First-principles data

GeSi2N4 (#11), (010) slab, thickness t = 4.5 Å
functional: GGA-PBEsol
γ_surf: 2.75 J m-2

lithium gallium disulfide (#5)
functional: PBE+D3(BJ)
cell volume per atom: 18.7 A^3/atom
measured: LiGaS2 (Pna21): volume = 20.01 Å³/atom (diffraction)

ScNbSi4 (#22), (110) slab, thickness t = 6.4 Å
functional: GGA-PBE
WF: 4.08 eV

niobium monoarsenide (#109), Hf substituting for Nb (Hf(Nb)), 1 out of 18
functional: GGA-PBE
remark: doubtful: it includes the strain energy of another functional's geometry
energy of substitution: -0.50 eV

Hf2Zr2N3 (R3m), (11-20) surface, 6.4 Å film
functional: GGA-PBE
WF: 3.41 eV

B2NAs (#156)
functional: PET-OMat-S (machine-learned potential)
largest normal-mode wavenumber at the simulation cell's Brillouin-zone center: 889.1 1/cm

LaY5Nb2O14 (#12)
functional: GGA-PBEsol
remark: doubtful: the cell and its end members may not have kept one structure
mixing enthalpy with respect to Cmcm La3NbO7 and Cmcm Y3NbO7: -17.14 meV atom⁻¹

NbWSe4 (#187), neutral Se-site vacancy (V(Se)) (next to 3 W), 24-atom host supercell, chemical potentials taken from the elemental phases
functional: DFT-LDA
remark: doubtful: it includes the strain energy of another functional's geometry
energy of formation: 4.01 eV

B2 ruthenium monoaluminide (#221)
functional: GGA-PBE
N(E) within ~0.4 eV of EF: 0.734 states/eV per atom

In2GaAlO6 (#146)
functional: r2SCAN meta-GGA
computed width of the largest electronic gap close to EF: 2.756 eV
computed ε(lowest unoccupied) − ε(highest occupied): 2.756 eV

Co2GeSi (#4)
functional: GGA-PBEsol
shortest nearest-neighbor distance: 2.311 Å

WSiGe (Pmmn), (010) surface, 4.0 Å film
functional: GGA-PBEsol
γ_surf: 2.13 J m-2

GST-124 (#166), (10-11) slab, thickness t = 11.0 Å
functional: GGA-PBEsol
γ_surf: 0.34 J m-2

Nb2AsP (#44), (010) slab, thickness t = 6.8 Å
functional: PW91
computed energy gap: 0.00 eV

InGa3Se4 (#8), isolated sheet, 2L
functional: PBE+D3(BJ)
electron effective mass m*: 0.14 m0

LaBiFe2O6 (R3), Co substituting for Fe (site 1 of 2), 1 in 6
functional: GGA-PBE
total magnetic moment per cell: 0.996 μB
highest spin magnetic moment among all atomic sites: 3.688 μB

SnGe3Se2Te2 (#8), (010) slab, thickness t = 6.2 Å
functional: DFT-LDA
valence band maximum below the vacuum level: 4.86 eV

Y2C2IBr, S substituting for Br in a sheet, 1 in 4
functional: DFT-LDA
remark: doubtful
WF: 4.44 eV

D019 ZrNi3, Hf substituting for Zr (Hf(Zr)), doped with 25% hafnium
functional: r2SCAN meta-GGA
N(E) within ~0.4 eV of EF: 0.330 states/eV per atom

Pt3CoSi4 (#36)
functional: GGA-PBEsol
formation energy per atom: -0.73 eV/atom

VMoN2 (#187)
functional: DFT-LDA
remark: doubtful: it includes the strain energy of another functional's geometry
formation energy per atom: -1.23 eV/atom

SnSSe (#156), isolated sheet, 3L
functional: PBE+D3(BJ)
energy of cleavage: 0.35 J m-2

SnSi2CGe2 (#44), (010) slab, thickness t = 7.7 Å
functional: GGA-PBE
remark: doubtful: it includes the strain energy of another functional's geometry
γ_surf: 0.87 J m-2

Au (Fm-3m), (111) surface, 7.1 Å film
functional: WC
remark: doubtful: it includes the strain energy of another functional's geometry
γ_surf: 0.97 J m-2
measured: Au (Fm-3m): mean surface energy = 1.4 J/m² (solid-vapor)